Simulation summary

According to DFT (LDA), 4H-silicon carbide (+2% biaxial strain in the (0001) plane, other dimensions held) has a reciprocal of the direction-averaged inverse hole effective mass of 0.533 m0, an elastic strain energy of 15.31 meV per atom and a ⟨σ∥⟩ (tension positive) of 11.64 GPa. Measurements on unstrained SiC (4H, P63mc) find a hole mass of 1 m_e (300 K). According to DFT-r2SCAN, rhombohedral TaTiCSi [R3m] (at 6 GPa) has a mean density of states in a window of roughly ±0.2 eV centred on EF of 0.530 states/eV per atom and an avg. Fermi velocity vF of 4.799 10⁵ m/s. According to DFT-PBEsol, orthorhombic Ni₄PdPtFe₂ [Pmmm] (-1% biaxial strain in the (001) plane) has a total magnetic moment per atom of 1.2 μ_B/atom. According to optB86b-vdW, a freestanding sheet of MnPTe₃ has a mean density of states in a window of roughly ±0.2 eV centred on EF of 0.743 states/eV per atom, a spin polarization around the Fermi energy of -46.72 % and a maximum site-projected spin moment of 1.797 Bohr magnetons. According to DFT (LDA), monoclinic Zn₄Hg₃MgS₈ [Pm] has an effective mass of electrons of 0.09 m0. At the DFT-PBEsol level, orthorhombic W₃Nb [Cmmm] (-1.5% biaxial strain in the (001) plane) shows a volume of 16 Å^3/atom. According to DFT-PBEsol, cubic germanium [Ia-3] has a crystal density of 5.776 g/cm³, an avg. NN distance rNN of 2.454 Å, a lattice constant a of 6.939 Å and a shortest Ge nearest-neighbor distance of 2.454 Å. When it is measured, the density is 5.846 g/cm³ (δ, cubic, metastable, decompressed from high pressure) and a = 6.932 Å (BC8, 298 K, metastable, recovered from high pressure, powder X-ray diffraction). According to DFT (LDA), trigonal Si₂GeC [P3m1] has a lattice constant a of 3.397 Å, a lattice parameter c of 5.880 Å, a crystal density of 3.979 g/cm³ and an avg. NN distance rNN of 2.019 Å. At the SCAN level, PdAu [R-3m] (+0.5% biaxial strain in the (0001) plane) shows a mean density of states in a window of roughly ±0.2 eV centred on EF of 0.609 states/eV per atom and an avg. Fermi velocity vF of 5.308 10⁵ m/s. At the DFT-PBEsol level, orthorhombic ZrHfGe₂O₈ [Pmm2] shows a formation energy from the elements of -2.4 eV per atom. At the DFT-PBEsol level, theta-Al2Cu [I4/mcm] shows a volume of 15 Å^3/atom. When it is measured, the volume is 14.96 Å³/atom (diffraction). At the DFT-PBEsol level, monoclinic Cs₂Ge₂Cl₃Br₃ [Cm] (at 2 GPa) shows a volume of 29 Å^3/atom.